Compound & Symmetry & System & Theory & Remark & Result & observed \\
\hline
LiLa2AuO2Te2 & P-4m2 & +0.75% biaxial strain in the (001) plane & GGA-PBEsol & doubtful & static k value 21.4 & - \\
TaSi & P6̄m2 & - & DFT-LDA & - & calculated Eg 0.00 eV & - \\
CsRb2MgBr5 & Immm & +0.75% biaxial strain in the (100) plane & r2SCAN meta-GGA & - & longest Cs–neighbour distance in the first coordination sphere 4.000 Å; strain component in the direction normal to (100) -0.405 % & - \\
ScNiAs & F4̄3m & -1.5% (001) biaxial strain & DFT-LDA & - & calculated direct band gap 1.369 eV & - \\
ZrTa₂Ru & P4mm & - & GGA-PBEsol & - & elastic Debye temperature θD 313.3 K & - \\
tetragonal strontium titanium oxide & I4/mcm & applied [110]–[001] shear of +2.4% & DFT-LDA & - & calculated direct band gap 1.814 eV & unstrained SrTiO3 (I4/mcm): band gap 3.2 eV (single crystal, 4.2 K, spectroscopic ellipsometry) \\
YAuAgGa & Imm2 & - & HSE06 hybrid DFT & - & DOS within ~0.4 eV of EF 0.296 states/eV per atom & - \\
KNa₄I₅ & R3̄m & - & r2SCAN meta-GGA & - & lowest Γ-point phonon frequency excluding acoustic modes (imaginary reported as negative) 29.37 cm⁻¹ & - \\
SrGaAlS₄ & P4/nbm & - & r²SCAN+D3(BJ)-ATM & - & E_f -1.60 eV per atom & - \\
Ti3Mo & Immm & on the lattice of V3Mo & GGA-PBEsol & - & electron-phonon mass enhancement parameter λ 1.100; average distance an electron travels between collisions at 300 K 1.965 nm & - \\
SrPt₂As₂ & I4/mmm & - & revTPSS & - & DOS within ~0.2 eV of EF 0.436 states/eV per atom & - \\
Cu₃SbS₂Te₂ & Cmm2 & - & PET-OMat-S (machine-learned potential) & - & lowest Γ-point phonon frequency excluding acoustic modes (imaginary reported as negative) -27.69 cm⁻¹ & - \\
Sr3NbSn2O9 & P-3m1 & - & GGA-PBEsol & without LO-TO splitting & highest phonon wavenumber at q = 0 (without LO–TO splitting) 687 cm⁻¹ & - \\
GeSi₅ & I4̄m2 & -2.4% [001] uniaxial strain, lateral dimensions fixed & rev-vdW-DF2 & - & E_strain 5.593 meV atom⁻¹; uniaxial stress (+ tensile, − compressive) -3.583 GPa & - \\
Cd₄Hg₃S₆Se & R3m & P = 1 GPa & PET-OMat-S (machine-learned potential) & - & lowest Γ-point phonon frequency excluding acoustic modes (imaginary reported as negative) 16.83 cm⁻¹ & - \\
α-dititanium trioxide & - & - & GGA-PBEsol & - & atomic volume 10.2 Å^3/atom & volume 10.44 Å³/atom (diffraction) \\
MgSn2S3 & P-3m1 & - & PET-MAD-S 1.6 (machine-learned potential) & - & compression modulus 62 GPa & - \\
PtNi₄ & I4/m & ε_[110] = -4.5%, uniaxial & r2SCAN meta-GGA & - & atomic volume 11.5 Å^3/atom & - \\
Ca₂ZrSnN₄ & P2/m & P = 4 GPa & DFT-LDA & - & calculated Eg 0.93 eV & - \\
InGa3N4 & R3m & - & GFN1-xTB (tight binding) & without LO-TO splitting & highest phonon wavenumber at q = 0 (without LO–TO splitting) 510 cm⁻¹ & - \\
YAu2Si2 & I4/mmm & +6.75% shear strain between [110] and [001] & HSE06 hybrid DFT & - & lowest Γ-point phonon frequency excluding acoustic modes (imaginary reported as negative) 50.34 cm⁻¹ & - \\
AlInGaBSb₃As & Pm & - & GGA-PBEsol & - & atomic volume 25.5 Å^3/atom & - \\
Al₇P₅As₂ & R3m & - & GGA-PBEsol & - & E_f -0.53 eV per atom & - \\
ZrO2 & C2/m & on the lattice of SnO2 & HSE06+BSE & - & Eb^exc of the direct-exciton ground state 0.793 eV; lowest bright exciton energy 5.288 eV; refractive index at λ = 589 nm from the Bethe–Salpeter equation 2.057 & unstrained ZrO2 (phase not stated): refractive index 2.148 (at 633 nm, bulk) \\
Ba₆Se₃TeS₂ & C2/m & - & GGA-PBEsol & - & atomic volume 35.1 Å^3/atom & - \\
GeSi₄C₅ & I4̄ & - & GGA-PBEsol & without LO-TO splitting & highest phonon wavenumber at q = 0 (without LO–TO splitting) 843 cm⁻¹ & - \\
LaSc₂Ga₃ & P4/mmm & +1.6% (001) biaxial strain & WC & - & DOS within ~0.2 eV of EF 0.543 states/eV per atom & - \\
ScAlN2 & P3m1 & -2.25% uniaxial strain along [11-20] & HSE06 hybrid DFT & - & calculated direct band gap 4.335 eV & - \\
AgSnSeF & P4/nmm & - & AM05 & - & calculated Eg 0.93 eV & - \\
NiCu₂In₄ & R3̄m & - & SevenNet-0 (machine-learned potential) & - & elastic stiffness c44 23.24 GPa; Poisson's ratio νH in the Hill approximation 0.394; longitudinal sound velocity vl (polycrystalline) 3.496 km/s; vt (polycrystal) 1.461 km/s; elastic Debye temperature θD 182.1 K & - \\
ScInO & R3̄m & - & HSE06 hybrid DFT & - & calculated Eg 0.00 eV & - \\
AuGaSe₂ & I4̄2d & - & r2SCAN meta-GGA & - & E_f -0.38 eV per atom & - \\